DFT results

Compound, Space group, System, experiment, Theory, Result
rhombohedral LaAlO3, R-3c, +3% shear strain between [0001] and [11-20], "unstrained LaAlO3 (R-3c): band gap 5.6 eV (single crystal, optical measurement)", hybrid DFT (HSE06), "theoretical direct gap Eg,dir 5.035 eV; median optical transition energy 10.66 eV"
CoIr9Ru2, "P4/mmm, no. 123", ε_biax = -0.5% in the (100) plane, -, optPBE-vdW, theoretical band gap 0.0 eV
FeMnSe2, "P-4m2, no. 115", "+3% strain along [001], no Poisson relaxation", -, PBEsol+DMFT, largest lasting magnetic moment of any d shell in the paramagnetic regime 2.556 μB; largest equal-time local magnetic moment of any d shell 3.040 μB
RuLiC2O6, "R-3, no. 148", -, -, DFT (PBEsol), softest optical mode frequency at q = 0 (negative if unstable) 226.4 cm⁻¹